Computed values

At the DFT-r2SCAN level, Ba2Hg2PBiO (Cm) (remark: doubtful: the cells may differ in a second way, such as a distortion that only some of them made, so their differences needn't come from the stated change) shows a formation energy per atom of -1.07 eV atom⁻¹. At the SevenNet-l3i5 (machine-learned potential) level, AuAgO2 (R-3m) shows a formation energy per atom of 0.01 eV atom⁻¹. According to DFT (LDA), CsNa2Sb (Fm-3m) has an incompressibility of 22 GPa. At the DFT-r2SCAN level, Nb4W2CoNi (R-3m) (+2% biaxial strain in the (0001) plane) shows an εzz (z normal to the (0001) plane) of -1.657 %. According to AFQMC, SbSeCl (Pm) has a cohesion energy of 2.652 eV atom⁻¹. At the r2SCAN+rVV10 level, Ge3S2Te4 (P3m1) (at a pressure of 2 GPa) shows a V/N of 23.9 Å3/atom. At the DFT-PBEsol level, Sr2BaAsPO8 (R3m) shows a median ħω of optical transitions of 10.43 eV. According to DFT-HSE06, SrAgIn (P-62m) has a V/N of 27.8 Å3/atom. According to DFT (LDA), Rh2CoPtAl4 (R-3m) has a magnetic moment per atom of 0.09 μB/atom. At the r2SCAN+D3(BJ) level, NbF5 (P4/n) (at 3 GPa) shows a V/N of 12.0 Å3/atom. In experiments on NbF5 (C2/m) at ambient pressure, the volume is 14.72 Å³/atom (diffraction). According to rev-vdW-DF2, Ga8Se5S3 (P3m1) (+2% biaxial strain in the (0001) plane, other dimensions held) has an E_strain of 6.165 meV/atom and an average in-plane normal stress (+ tensile, − compressive) of 2.213 GPa. According to SevenNet-l3i5 (machine-learned potential), Fe3Co3Pd2 (Fmmm) has a formation energy per atom of 0.01 eV atom⁻¹. At the DFT-r2SCAN level, YGa3 (Pm-3m) ((001)-plane biaxial strain: -3%) shows a V/N of 18.3 Å3/atom. At the HSEsol level, RuCu2Al4 (Cmmm) shows a V/N of 14.1 Å3/atom. According to DFT-PBEsol, UCoP2 (I4/mmm) has a polycrystalline shear wave velocity of 2.782 km s⁻¹ and a Debye temperature derived from elastic moduli of 373.9 K. According to SCAN, Na3ScCl6 (R3) (lattice fixed to that of Na3LuCl6) (remark: doubtful) has a conduction-band effective mass of 6.79 m_e. According to DFT (LDA), AgMnSi (P4/nmm) has a magnetic moment per atom of 0.65 μB/atom. At the MS-PBEl level, MgBe2S3 (Cc) shows a calculated bandgap of 3.70 eV. According to DFT-HSE06, fluorite calcium fluoride ((110)-plane biaxial strain: +3%) has a V/N of 14.1 Å3/atom. In the lab, unstrained CaF2 (Fm-3m) shows a volume of 13.59 Å³/atom (298 K, diffraction). According to DFT-PBEsol, InCdBi (Pnma) (remark: doubtful) has a density of states N(E) averaged over approximately EF ± 0.4 eV of 0.428 states/eV per atom. According to DFT-PBEsol, IrCu5 (R32) (-2.25% biaxial strain in the (10-10) plane, other dimensions held) has a density of states N(E) averaged over approximately EF ± 0.2 eV of 0.463 states/eV per atom, an E_strain of 17.46 meV/atom and an average in-plane normal stress (+ tensile, − compressive) of -11.08 GPa. According to WC, La2NAs (P4/nmm) has a calculated bandgap of 0.00 eV. According to PET-MAD-S 1.6+D3(BJ) (machine-learned potential), C4H6N2Se3 (P2_1/c) has a V/N of 13.3 Å3/atom. According to DFT (LDA), gray arsenic (+1.5% uniaxial deformation along [11-20]) has a V/N of 20.5 Å3/atom. When unstrained As (R-3m) is measured, the volume is 21.30 Å³/atom (4 K, diffraction). According to PET-OMat-S (machine-learned potential), ZrVCu2Sn4 (P4mm) (lattice fixed to that of ZrVCu2Ge4) has an incompressibility of 249 GPa. At the HISS level, C10H6B2F4N4 (C2/m) (at a pressure of 2 GPa) (remark: doubtful) shows a reciprocal of the direction-averaged inverse hole effective mass of 3.083 m_e. At the DFT-r2SCAN level, CoPd7B4 (Amm2) shows a density of states N(E) averaged over approximately EF ± 0.4 eV of 0.400 states/eV per atom, an electron spin polarization in an energy window around EF of -5.36 % and a highest spin moment of any atom of 1.323 μ_B. At the HSE12s level, HfTi3Bi2P2 (P3m1) shows a calculated bandgap of 0.00 eV. According to r2SCANh, cubic calcium metasilicate perovskite has a calculated bandgap of 5.86 eV. According to r2SCAN+SOC, Zn2InAs2 (I4/mmm) has a density of states N(E) averaged over approximately EF ± 0.2 eV of 0.317 states/eV per atom. According to DFT-r2SCAN, MnNiGe (P6_3/mmc) (remark: doubtful) has a formation energy per atom of -0.30 eV atom⁻¹. At the DFT-HSE06 level, ScInGaTiO6 (R3) (lattice fixed to that of ScInGaCrO6) shows a highest spin moment of any atom of 0.757 μ_B.